First-principles data

Q: What does HSE06@PBE give for the zirconium platinum sulfide ZrPtS4 (space group P2/m)?
A: The calculated band gap is 1.23 eV.

Task: estimate the PET-OMat-S (machine-learned potential) result for TiSiC2 (space group P3m1) (P3m1 order with 12% unlike pairs).
Answer: volume 11.9 Å³/atom

Task: estimate the optB88-vdW result for intermetallic Ti5Nb (space group Pmmm) (+2.4% biaxial strain in the (010) plane) (remark: doubtful).
Answer: energy relative to the unstrained cell 2.195 meV/atom

Task: estimate the MACE-MPA-0 (machine-learned potential) result for a two-dimensional (2D) nanosheet of ordered W0.5Mo0.5Se2 (remark: without LO-TO splitting).
Answer: top optical phonon 317 cm-1

Q: What does PBE give for a two-dimensional (2D) nanosheet of GeBiSbTe4 (-2% uniaxial strain in its plane, at right angles to a shortest lattice vector)?
A: The energy relative to the unstrained cell is 2.370 meV/atom and the uniaxial stress, positive in tension is -1.583 N/m.

Task: estimate the r²SCAN result for cubic LaAlO3 (space group Pm-3m) (remark: doubtful).
Answer: hole mass (harmonic mean over directions) 0.915 m_e

Task: estimate the rev-vdW-DF2 result for CuO (space group Cmce).
Answer: energy of formation -0.58 eV/atom
Experiment gives CuO (C2/c) a formation enthalpy of -155 kJ/mol, or -0.803 eV/atom (298 K, rounded value given as exercise data).

Task: estimate the PBEsol result for ordered Rb0.5K0.5MgF3 (space group Fm-3m).
Answer: volume 13.1 Å³/atom

Q: What does HSE06 give for Hf2ZrTiO8 (space group P-42m) (-3% uniaxial strain along [110])?
A: The calculated band gap is 5.02 eV.

Task: estimate the PBEsol result for the aluminum indium gallium arsenide Al2InGa3As6 (space group P31m) (+0.8% biaxial strain in the (0001) plane).
Answer: hole mass (harmonic mean over directions) 0.097 m_e, energy relative to the unstrained cell 1.417 meV/atom and mean in-plane stress, positive in tension 1.188 GPa

Task: estimate the PBE+D3 result for K2SeBr6 (space group Fm-3m) (+1% uniaxial strain along [111]) (remark: doubtful).
Answer: hole mass (harmonic mean over directions) 1.067 m_e

Q: What does PBEsol give for the magnesium tantalum oxide MgTa2O6 (space group Cmmm)?
A: The energy of formation is -2.91 eV/atom.

Task: estimate the PBEsol result for Mo4S7Se (space group R3m) (remark: doubtful: it includes the strain energy of another functional's geometry).
Answer: energy of formation -0.70 eV/atom

Q: What does LDA give for the lithium tantalum sulfide Li7TaS6 (space group R3)?
A: The energy of formation is -1.33 eV/atom.

Q: What does B3LYP give for the barium scandium tantalum oxide Ba2ScTaO6 (space group Pmm2) (-3% biaxial strain in the (010) plane, other dimensions held)?
A: The calculated smallest direct gap is 2.776 eV.
In the lab, unstrained Ba2ScTaO6 (Fm-3m) shows a band gap of 4.66 eV (powder, diffuse reflectance).

Q: What does WC give for cubic ZrN (remark: without LO-TO splitting)?
A: The top optical phonon is 493 cm-1.